DFT results

zirconium monoarsenide (R3m, #160) by DFT (r2SCAN) => lattice parameter along the a axis 3.783 Å, unit cell dimension c 19.83 Å, density 6.736 g cm⁻³, average nearest-neighbor distance ⟨dNN⟩ 2.704 Å
P2 Se1 Te1 Zr2 (Imm2, #44) by DFT (r2SCAN) => lattice parameter along the a axis 3.613 Å, length of lattice vector b 5.153 Å, unit cell dimension c 13.26 Å, density 6.068 g cm⁻³, average nearest-neighbor distance ⟨dNN⟩ 2.660 Å
In3GaAs3Sb (Pm) by DFT (r2SCAN) => lattice parameter along the a axis 7.496 Å, length of lattice vector b 4.316 Å, unit cell dimension c 7.515 Å, density 5.509 g cm⁻³, average nearest-neighbor distance ⟨dNN⟩ 2.587 Å, cell angle beta (conventional cell) 109.4 degrees
Al3 As1 P2 (Pmn2_1, #31) by DFT (r2SCAN) => lattice parameter along the a axis 3.918 Å, length of lattice vector b 11.76 Å, unit cell dimension c 5.531 Å, density 2.838 g cm⁻³, average nearest-neighbor distance ⟨dNN⟩ 2.381 Å
As1 In2 N1 (P4/mmm, #123), pressure: 2 GPa by DFT (r2SCAN) => lattice parameter along the a axis 3.700 Å, unit cell dimension c 5.196 Å, density 7.438 g cm⁻³, average nearest-neighbor distance ⟨dNN⟩ 2.598 Å, minimum first-shell distance around In 2.598 Å, first-shell In bond distance (max.) 2.616 Å
Ba1 Pd1 Te1 (I4_1md, #109) by DFT (PBEsol) => lattice parameter along the a axis 4.592 Å, unit cell dimension c 16.12 Å, density 7.259 g cm⁻³, average nearest-neighbor distance ⟨dNN⟩ 2.944 Å, average bond length from Pd to its 3 closest atoms 2.669 Å
Cd2 Hf1 O4 (C2/m, #12), +1.5% (001) biaxial strain by hybrid DFT (HSE06) => lattice parameter along the a axis 11.57 Å, length of lattice vector b 3.358 Å, unit cell dimension c 5.651 Å, density 7.637 g cm⁻³, average nearest-neighbor distance ⟨dNN⟩ 2.091 Å, minimum first-shell distance around O 2.067 Å
monoclinic Ba2BiSbO6, +3% axial strain in the [100] direction by DFT (r2SCAN) => lattice parameter along the a axis 10.78 Å, length of lattice vector b 6.004 Å, unit cell dimension c 6.135 Å, density 7.314 g cm⁻³, average nearest-neighbor distance ⟨dNN⟩ 2.181 Å, minimum first-shell distance around O 2.002 Å
MgCu2SiS4 (Pmn21), -3.6% biaxial strain in the (010) plane by DFT (r2SCAN) => lattice parameter along the a axis 7.272 Å, length of lattice vector b 6.647 Å, unit cell dimension c 5.948 Å, density 3.554 g cm⁻³, average nearest-neighbor distance ⟨dNN⟩ 2.193 Å, minimum first-shell distance around S 2.118 Å [measured: MgCu2SiS4 (Pmn21): a = 7.563, b = 6.448, c = 6.179 Å (single crystal, single-crystal X-ray diffraction, on the paper's own axes); unstrained MgCu2SiS4 (orthorhombic, Pmn21): density 3.392 g/cm³ (from X-ray cell)]
As1 Ga1 Na1 (C2/m, #12), pressure: 1.5 GPa by hybrid DFT (HSE06) => lattice parameter along the a axis 9.691 Å, length of lattice vector b 3.965 Å, unit cell dimension c 7.148 Å, density 4.117 g cm⁻³, average nearest-neighbor distance ⟨dNN⟩ 2.634 Å, minimum first-shell distance around Na 2.896 Å
Hg2 Mg1 S5 Zn2 (R3m, #160) by DFT (r2SCAN) => lattice parameter along the a axis 3.984 Å, unit cell dimension c 49.41 Å, density 5.254 g cm⁻³, average nearest-neighbor distance ⟨dNN⟩ 2.404 Å
Ga2 In3 N6 Sc1 (P3m1, #156) by hybrid DFT (HSE06) => lattice parameter along the a axis 3.412 Å, unit cell dimension c 16.56 Å, density 6.098 g cm⁻³, average nearest-neighbor distance ⟨dNN⟩ 2.034 Å
Ga2 S2 Te1 (Cc, #9), -1.5% axial strain in the [100] direction by hybrid DFT (HSE06) => lattice parameter along the a axis 11.46 Å, length of lattice vector b 7.122 Å, unit cell dimension c 7.476 Å, density 4.211 g cm⁻³, first-shell S bond distance (max.) 2.359 Å, mean lateral strain ε_lat 0.263 %
Cu4 P2 Sr1 (R-3m, #166) by DFT (r2SCAN) => lattice parameter along the a axis 4.032 Å, unit cell dimension c 23.31 Å, density 6.129 g cm⁻³, average nearest-neighbor distance ⟨dNN⟩ 2.449 Å
Al2 Cu2 S1 Se1 Te2 (C2, #5), +1.5% axial strain in the [010] direction by DFT (r2SCAN) => lattice parameter along the a axis 12.62 Å, length of lattice vector b 5.849 Å, unit cell dimension c 5.729 Å, density 4.811 g cm⁻³, average nearest-neighbor distance ⟨dNN⟩ 2.394 Å, minimum first-shell distance around Te 2.568 Å
SrCaSb (I4/mmm), at 8 GPa by DFT (r2SCAN) => lattice parameter along the a axis 4.609 Å, unit cell dimension c 16.56 Å, density 4.712 g cm⁻³, average nearest-neighbor distance ⟨dNN⟩ 3.183 Å, minimum first-shell distance around Ca 3.175 Å, first-shell Ca bond distance (max.) 3.699 Å
Au1 Cl2 I1 Rb4 (P2/m, #10) by DFT (r2SCAN) => lattice parameter along the a axis 8.413 Å, length of lattice vector b 4.858 Å, unit cell dimension c 8.521 Å, density 3.720 g cm⁻³, average nearest-neighbor distance ⟨dNN⟩ 3.385 Å, cell angle beta (conventional cell) 109.2 degrees
Cd1 Mg1 P4 Si2 (I-4, #82) by hybrid DFT (HSE06) => lattice parameter along the a axis 5.699 Å, unit cell dimension c 10.35 Å, density 3.129 g cm⁻³, average nearest-neighbor distance ⟨dNN⟩ 2.328 Å, minimum first-shell distance around P 2.252 Å, first-shell P bond distance (max.) 2.574 Å
Na2InGaSe4 (I-4), at 1.5 GPa by hybrid DFT (HSE06) => lattice parameter along the a axis 6.681 Å, unit cell dimension c 9.750 Å, density 4.170 g cm⁻³, average nearest-neighbor distance ⟨dNN⟩ 2.533 Å, minimum first-shell distance around Ga 2.396 Å, first-shell Ga bond distance (max.) 2.396 Å
Ag1 Ba1 S2 (P4/mmm, #123) by DFT (r2SCAN) => lattice parameter along the a axis 4.982 Å, unit cell dimension c 4.216 Å, density 4.908 g cm⁻³, average nearest-neighbor distance ⟨dNN⟩ 2.684 Å, average bond length from S to its 2 closest atoms 2.491 Å
Ga4 Hf1 Mo2 Ti5 (C2/m, #12) by DFT (r2SCAN) => lattice parameter along the a axis 8.667 Å, length of lattice vector b 6.827 Å, unit cell dimension c 6.865 Å, density 7.652 g cm⁻³, average nearest-neighbor distance ⟨dNN⟩ 2.716 Å, cell angle beta (conventional cell) 108.3 degrees
beta-beryllium oxide by hybrid DFT (HSE06) => lattice parameter along the a axis 4.597 Å, unit cell dimension c 2.678 Å, density 2.935 g cm⁻³, average nearest-neighbor distance ⟨dNN⟩ 1.612 Å, average bond length from O to its 4 closest atoms 1.639 Å [measured: a = 4.75, c = 2.47 Å (diffraction), density 2.69 g/cm³ (β, tetragonal, theoretical density, high-temperature phase)]
Au2 Ba1 Se4 Si1 (I222, #23) by DFT (r2SCAN) => lattice parameter along the a axis 6.610 Å, length of lattice vector b 8.091 Å, unit cell dimension c 8.331 Å, density 6.524 g cm⁻³, average nearest-neighbor distance ⟨dNN⟩ 2.475 Å
Mg1 O2 Zn1 (R3m, #160), pressure: 2 GPa by DFT (r2SCAN) => lattice parameter along the a axis 3.214 Å, unit cell dimension c 15.64 Å, density 4.331 g cm⁻³, average nearest-neighbor distance ⟨dNN⟩ 1.958 Å, minimum first-shell distance around O 1.953 Å, first-shell O bond distance (max.) 1.977 Å
PdTeO3 (P21/m) by r²SCAN+rVV10 => lattice parameter along the a axis 3.885 Å, length of lattice vector b 6.245 Å, unit cell dimension c 6.397 Å, density 6.191 g cm⁻³, average nearest-neighbor distance ⟨dNN⟩ 1.929 Å, cell angle beta (conventional cell) 102.9 degrees
Bi3 Sb1 Se2 Te4 (R3m, #160) by r²SCAN+D3(BJ) => lattice parameter along the a axis 4.284 Å, unit cell dimension c 60.84 Å, density 7.300 g cm⁻³, average nearest-neighbor distance ⟨dNN⟩ 3.000 Å, minimum first-shell distance around Bi 2.887 Å, first-shell Bi bond distance (max.) 3.264 Å
As1 In5 N2 P2 (R3m, #160), +2.4% (0001) biaxial strain by DFT (r2SCAN) => lattice parameter along the a axis 4.027 Å, unit cell dimension c 48.36 Å, density 5.419 g cm⁻³, average nearest-neighbor distance ⟨dNN⟩ 2.357 Å, minimum first-shell distance around P 2.508 Å, first-shell P bond distance (max.) 2.549 Å
Ag5 Se1 (P-62m, #189) by DFT (r2SCAN) => lattice parameter along the a axis 5.125 Å, unit cell dimension c 4.768 Å, density 9.466 g cm⁻³, average nearest-neighbor distance ⟨dNN⟩ 2.923 Å
lead sulfide (P2_1/m, #11), pressure: 1.5 GPa by DFT (r2SCAN) => lattice parameter along the a axis 5.832 Å, length of lattice vector b 3.965 Å, unit cell dimension c 9.885 Å, density 6.954 g cm⁻³, average nearest-neighbor distance ⟨dNN⟩ 2.719 Å [measured: PbS (cubic, Fm-3m) at ambient pressure: density 7500 kg/m³ (299 K)]
D022 VAl3 (I4/mmm) by DFT (r2SCAN) => lattice parameter along the a axis 3.744 Å, unit cell dimension c 8.241 Å, density 3.791 g cm⁻³, average nearest-neighbor distance ⟨dNN⟩ 2.648 Å, minimum first-shell distance around Al 2.648 Å, first-shell Al bond distance (max.) 2.784 Å [measured: a = 3.78, c = 8.321 Å (D022)]
Ge1 Pt10 Si1 (P-1, #2) by DFT (r2SCAN) => lattice parameter along the a axis 4.877 Å, length of lattice vector b 5.506 Å, unit cell dimension c 7.391 Å, density 18.41 g cm⁻³, average nearest-neighbor distance ⟨dNN⟩ 2.447 Å
NbPd2 (Immm) by DFT (r2SCAN) => lattice parameter along the a axis 2.832 Å, length of lattice vector b 3.926 Å, unit cell dimension c 8.419 Å, density 10.85 g cm⁻³, average nearest-neighbor distance ⟨dNN⟩ 2.796 Å